Relaxed structures from a DFT study of interstitial Pt in Cu2O (Pn-3m)

They can include metastable forms and reference structures, such as a clean host or a free molecule. Learned potentials proposed many of the starting structures, and made any amorphous part.

A periodic cell (Cu36O18Pt, charge +2), relaxed in DD-RSH-CAM:
55
Lattice="0 -4.2466 -8.4931 -8.4931 0 4.2466 -4.2466 8.4931 0" pbc="T T T"
O -3.204 1.19 -7.586
Cu -4.199 2.362 -6.56
Cu -2.277 0.133 -6.397
Cu -4.262 -2.025 -6.299
Cu -6.38 4.371 -6.29
O -9.437 2.982 -5.513
O -5.238 3.304 -5.364
O -5.286 -0.945 -5.231
O -1.322 -0.927 -5.243
Cu -10.552 2.048 -4.425
Cu -6.298 2.211 -4.314
Cu -8.508 4.111 -4.338
Cu -4.125 4.267 -4.253
Pt -11.223 4.453 -4.298
Cu -2.292 -2.117 -4.225
Cu -8.415 -0.011 -4.224
Cu -4.229 0.15 -4.221
Cu -2.12 2.099 -4.204
Cu -6.305 -1.707 -3.936
O -7.339 1.105 -3.251
O -7.557 5.218 -3.223
O -3.215 1.167 -3.097
O -7.189 -2.749 -2.732
Cu -4.192 6.215 -2.264
Cu -2.2 -0.079 -2.245
Cu -8.465 2.073 -2.181
Cu -6.446 4.187 -2.171
Cu -6.311 0.088 -2.109
Cu -4.294 2.191 -2.057
Cu -8.499 6.369 -2.115
Cu -8.607 -1.911 -1.939
Cu -10.567 4.398 -1.819
O -5.421 7.202 -1.365
O -9.566 3.048 -1.095
O -5.274 -0.998 -1.044
O -5.404 3.182 -1.021
Cu -6.39 6.151 -0.246
Cu -8.445 4.035 -0.054
Cu -8.597 -0.007 0.041
Cu -4.211 0.041 0.036
Cu -6.399 2.053 0.037
Cu -4.291 4.279 -0.046
Cu -10.486 6.355 0.013
Cu -0.957 -0.048 0.083
Cu -2.107 2.157 0.109
O -7.342 5.118 0.905
O -7.372 0.894 1.095
O -3.224 1.135 1.141
O -11.454 5.213 1.067
Cu -6.256 -0.235 1.934
Cu -8.364 6.188 1.945
Cu -6.3 4.22 2.077
Cu -10.46 4.113 2.166
Cu -8.39 1.902 2.286
O -9.432 3.07 3.288

A periodic cell (Cu36O18Pt, charge +1, net moment 1 μB), relaxed in DD-RSH-CAM with forces of up to 0.12 eV/Å left:
55
Lattice="0 -4.2466 -8.4931 -8.4931 0 4.2466 -4.2466 8.4931 0" pbc="T T T"
O -3.1 0.903 -7.519
Cu -6.226 4.025 -6.714
Cu -4.12 1.991 -6.48
Cu -6.35 -0.043 -6.364
Cu -2.109 -0.06 -6.334
Cu -4.228 -2.294 -6.134
O -5.146 3.059 -5.431
O -9.641 3.168 -5.377
O -5.316 -1.094 -5.257
O -1.121 -1.064 -5.174
Cu -6.287 1.939 -4.424
Cu -3.94 4.065 -4.357
Cu -6.294 4.374 -4.39
Cu -8.554 -0.001 -4.26
Cu -10.636 2.076 -4.301
Cu -6.449 -2.115 -4.19
Cu -4.294 0.041 -4.216
Pt -8.711 4.408 -4.107
Cu -2.307 -1.803 -3.978
O -7.535 1.174 -3.292
O -3.222 1.126 -3.179
O -7.564 -3.147 -3.132
O -7.608 5.614 -2.875
Cu -8.523 2.359 -2.304
Cu -4.326 2.178 -2.16
Cu -6.574 0.141 -2.131
Cu -2.164 0.085 -2.084
Cu -10.654 4.302 -2.128
Cu -4.308 6.33 -2.134
Cu -8.609 -2.145 -2.02
Cu -4.511 -1.872 -1.907
Cu -6.544 4.426 -1.921
O -9.56 3.235 -1.065
O -5.42 3.217 -1.117
O -5.338 7.444 -1.093
O -5.611 -0.831 -0.92
Cu -0.036 0.012 -0.017
Cu -10.588 2.128 -0.003
Cu -2.183 2.078 0.037
Cu -6.438 2.195 0.002
Cu -4.277 4.177 -0.046
Cu -6.367 6.362 -0.009
Cu -8.539 0.057 0.06
Cu -4.39 0.104 0.076
Cu -8.522 4.28 0.053
Cu -10.759 6.43 0.09
O -3.214 1.03 1.134
O -7.463 1.14 1.083
O -11.711 5.251 1.112
O -7.403 5.315 1.098
Cu -6.457 0.046 2.143
Cu -8.487 6.384 2.122
Cu -8.529 2.145 2.165
Cu -10.632 4.208 2.153
O -9.618 3.137 3.23
